With PBEsol, we obtain for 24R-silicon carbide (biaxially strained by +0.5% in the (0001) plane) a hole effective mass (harmonic mean over directions) of 0.615 mₑ, an E_strain of 0.926 meV per atom and a direction-averaged in-plane stress σip (positive for tension) of 2.915 GPa. As measured, unstrained SiC (α, hexagonal, P63mc) has a hole mass of 1 m_e.

With PBE, we obtain for monoclinic YSc₂InN₄ (space group No. 8) a hole effective mass (harmonic mean over directions) of 0.420 mₑ.

With LDA, we obtain for a sheet of GeSb2S2Te2 (-0.8% biaxial strain in its plane) a hole effective mass (harmonic mean over directions) of 1.950 mₑ.

Calculations on a nanosheet of SnBrI (with the lattice vectors of PbBrI) with PBE (remark: doubtful) yield a hole effective mass (harmonic mean over directions) of 1.953 mₑ.

With PBE, we obtain for tetragonal LaYAl₂O₆ (space group No. 123) (under +0.75% shear between [110] and [001]) (remark: doubtful) a hole effective mass (harmonic mean over directions) of 0.830 mₑ.

With PBE, we obtain for PbSrTi2O6 (space group Amm2) (on the lattice of BaSrTi2O6) (remark: doubtful) a hole effective mass (harmonic mean over directions) of 1.500 mₑ.

Calculations on tetragonal barium aluminum tantalate (space group No. 123) (biaxially strained by -2% in the (100) plane) with PBEsol (remark: doubtful) yield a hole effective mass (harmonic mean over directions) of 1.368 mₑ.

With PBE, we obtain for cubic Sr₂HfGeO₆ (space group No. 225) (remark: doubtful) a hole effective mass (harmonic mean over directions) of 1.193 mₑ.

With PBEsol, we obtain for orthorhombic Cd₂HgS₂Se (space group No. 44) (remark: doubtful: the gap is so narrow that the bands may be inverted) a hole effective mass (harmonic mean over directions) of 0.080 mₑ.

Calculations on monoclinic Sn₂Ge₂SeS₂Te (space group No. 6) (+1.6% uniaxial deformation along [001]) with rev-vdW-DF2 yield a hole effective mass (harmonic mean over directions) of 0.420 mₑ, an E_strain of 0.812 meV per atom and a uniaxial stress σ (positive in tension) of 0.703 GPa.

With r2SCAN, we obtain for HInO2 (space group Pmn21) a hole effective mass (harmonic mean over directions) of 1.120 mₑ.

With LDA, we obtain for trigonal CaMg₂Bi₂ (space group No. 164) (-1.5% uniaxial deformation along [0001]) a hole effective mass (harmonic mean over directions) of 0.110 mₑ, an E_strain of 1.211 meV per atom and a uniaxial stress σ (positive in tension) of -0.850 GPa. Measurements on unstrained CaMg2Bi2 (P-3m1) find a hole mass of 0.46 m_e (single crystal, density-of-states mass from room-temperature Seebeck and Hall data).

With r2SCAN, we obtain for HfPtSn (space group F-43m) a hole effective mass (harmonic mean over directions) of 0.379 mₑ.

With PBE+D3, we obtain for monoclinic K₃Na₃Cu₆As₄ (space group No. 8) (biaxially strained by -2.25% in the (001) plane) a hole effective mass (harmonic mean over directions) of 0.418 mₑ.

Calculations on orthorhombic W₃MoSe₄Te₄ (space group No. 25) (biaxially strained by +3% in the (010) plane) with PBE+D3(BJ) yield a hole effective mass (harmonic mean over directions) of 0.929 mₑ and a direction-averaged in-plane stress σip (positive for tension) of 4.975 GPa.

With PBEsol, we obtain for monoclinic Ga₃AlPAs₃ (space group No. 8) (biaxially strained by +0.8% in the (010) plane) a hole effective mass (harmonic mean over directions) of 0.141 mₑ, an E_strain of 1.270 meV per atom and a direction-averaged in-plane stress σip (positive for tension) of 1.244 GPa.

With PBE, we obtain for CdZnTe2 (space group P3m1) a hole effective mass (harmonic mean over directions) of 0.174 mₑ.

Calculations on trigonal ordered Ge₀.₂₅Si₀.₇₅ (space group No. 156) (at 0.5 gigapascals) with GFN1-xTB (tight binding) yield a hole effective mass (harmonic mean over directions) of 0.319 mₑ.

With PBE, we obtain for rhombohedral La₂YAlO₆ (space group No. 148) a hole effective mass (harmonic mean over directions) of 1.443 mₑ.

Calculations on Al5P2As3 (space group R3m) (+0.5% biaxial strain in the (0001) plane) with r2SCAN yield a hole effective mass (harmonic mean over directions) of 0.311 mₑ.

Calculations on Na5AgF6 (space group P2/m) (+2.4% uniaxial strain along [100]) with LDA (remark: doubtful) yield a hole effective mass (harmonic mean over directions) of 8.927 mₑ.

Calculations on In3Ga5N8 (space group Pm) with vdW-DF-C09 yield a hole effective mass (harmonic mean over directions) of 0.252 mₑ.

Calculations on orthorhombic gallium tantalate (space group No. 36) (biaxially strained by +1% in the (010) plane) with PBE (remark: doubtful) yield a hole effective mass (harmonic mean over directions) of 1.488 mₑ.

With optB88-vdW, we obtain for tetragonal ordered Mg₀.₅Zn₀.₅O (space group No. 115) (biaxially strained by +2.4% in the (001) plane) a hole effective mass (harmonic mean over directions) of 0.829 mₑ, an E_strain of 3.922 meV per atom and a direction-averaged in-plane stress σip (positive for tension) of 1.924 GPa.

Calculations on trigonal YScInN₃ (space group No. 156) (under +1.2% shear between [112̄0] and [0001]) with AM05 (remark: doubtful) yield a hole effective mass (harmonic mean over directions) of 0.528 mₑ.

With LDA, we obtain for rhombohedral ordered AlP₀.₅As₀.₅ (space group No. 160) a hole effective mass (harmonic mean over directions) of 0.306 mₑ, a Voigt–Reuss–Hill shear modulus of 44.17 GPa, a Young's modulus E in the Hill approximation of 112.4 GPa, a single-crystal elastic constant C11 of 150.2 GPa and a single-crystal elastic constant C12 of 53.35 GPa.

Calculations on SiWO5 (space group I4mm) with PBEsol (remark: doubtful) yield a hole effective mass (harmonic mean over directions) of 1.352 mₑ.

Calculations on monoclinic SrC₂N₂S₂ (space group No. 15) (-3% (001) biaxial strain, out-of-plane dimension fixed) with r2SCAN yield a hole effective mass (harmonic mean over directions) of 1.639 mₑ, an E_strain of 9.646 meV per atom and a direction-averaged in-plane stress σip (positive for tension) of -2.668 GPa.

With PBEsol, we obtain for orthorhombic YScAl₂N₄ (space group No. 25) a hole effective mass (harmonic mean over directions) of 0.419 mₑ.

Calculations on tetragonal ordered Hf₀.₄Zr₀.₆O₂ (space group No. 139) with r2SCAN (remark: doubtful) yield a hole effective mass (harmonic mean over directions) of 0.747 mₑ.

With PBEsol, we obtain for a sheet of SiPH6F (remark: doubtful) a hole effective mass (harmonic mean over directions) of 4.866 mₑ.

Calculations on monoclinic GaAl₃B₂As₆ (space group No. 8) (biaxially strained by -0.5% in the (001) plane) with rSCAN yield a hole effective mass (harmonic mean over directions) of 0.238 mₑ.